Computed values

## 2H-SnS2 in P-3m1
PBE+D3 results
mean atomic volume: 23.4 Å3/atom

## NiCuAl2 in P4/mmm
PET-OMat-S (machine-learned potential) results
lowest zone-centre optic mode frequency (negative when imaginary): 145.2 1/cm

## C in Fd-3m, (001) in-plane biaxial strain of +1.6%, no out-of-plane cell relaxation
WC results
electron effective mass m*: 0.39 m₀
lab value: unstrained C (diamond, Fd-3m): electron mass = 0.386 m_e (single crystal, conductivity, time-resolved cyclotron resonance)

## VTa3 in Fm-3m
PBEsol results
near-Fermi-level density of states (DOS, window half-width ≈ 0.4 eV): 1.401 states/eV per atom
Voigt–Reuss–Hill shear modulus: 56.61 GPa
Hill Young's modulus EH: 155.3 GPa
largest normal-mode wavenumber at the simulation cell's Brillouin-zone center: 205.4 1/cm
enthalpy of mixing ΔH_mix with respect to pure Im-3m vanadium and Im-3m tantalum: 48.72 meV atom⁻¹
VRH Poisson's ratio: 0.372

## BiNaCs2Cl6 in Fm-3m
LDA results
mean atomic volume: 29.3 Å3/atom
lab value: volume = 31.87 Å³/atom (298 K, diffraction)

## Al2InP2As in I-4m2
LDA results
hole effective mass (harmonic mean over directions): 0.247 m₀

## PdHf2 in I4/mmm, ε_biax = -0.5% in the (001) plane
SevenNet-0 (machine-learned potential) results
E_strained − E_unstrained: 0.375 meV atom⁻¹
half-trace of the in-plane stress tensor (compression negative): -0.605 GPa

## antifluorite K2S
PBE results
mean atomic volume: 34.8 Å3/atom
lab value: volume = 33.65 Å³/atom (diffraction)